Simulation summary

Crystal & Symmetry & System & Functional & Remark & Result & measured \\
\hline
RbLaS2 & R-3m & -0.8% uniaxial strain along [0001] & PBE+D3(BJ) & - & calculated band gap 2.45 eV & RbLaS2 (R-3m): band gap = 3.84 eV (doped, band edge in photoluminescence excitation) \\
Se & Pmma & +1.5% biaxial strain in the (001) plane & PBE+D3(BJ) & doubtful: it relaxed to a cell whose proportions differ from the given one's by over 8% & volume 22.2 Å³ per atom & unstrained Se (P21/c): volume = 28.47 Å³/atom (173 K, diffraction) \\
zinc-blende GaSb & F-43m & - & r2SCAN meta-GGA & - & shear modulus (Hill average) 33.99 GPa; Young's modulus (Hill average) 84.17 GPa; elastic constant C11 86.51 GPa; elastic constant C12 37.09 GPa; elastic constant C44 42.08 GPa & shear modulus = 34 GPa (polycrystal, 298 K), Young's modulus = 76 GPa (sphalerite), C11 = 88.5 GPa (single crystal, 298 K, adiabatic), C12 = 40.3 GPa (at 298 K, from ultrasonic wave velocities), C44 = 43.2 GPa (cubic) \\
CoLi$_{2}$GeO$_{4}$ & P2/m & - & rigid-ion Morse (force field) & without LO-TO splitting & highest zone-center phonon 803 cm⁻¹ & - \\
HgMgTe2 & R3m & - & PET-OMat-S+D3(BJ) (machine-learned potential) & - & bulk modulus 38 GPa & - \\
ordered Na$_{0.5}$Li$_{0.5}$Mn$_{2}$S$_{4}$ & F$\bar{4}$3m & (110) plane strained biaxially by +1% & PET-OMat-S (machine-learned potential) & - & volume 18.8 Å³ per atom & - \\
t-zirconium dioxide & - & - & DFT (PBE) & doubtful & static dielectric constant 92.2 & static permittivity = 26 (tetragonal, ceramic, 298 K, at 100 kHz) \\
Ni$_{10}$ZrBa & P6/mmm & - & DFT (PBEsol) & doubtful: it includes the strain energy of another functional's geometry & formation energy -0.03 eV per atom & - \\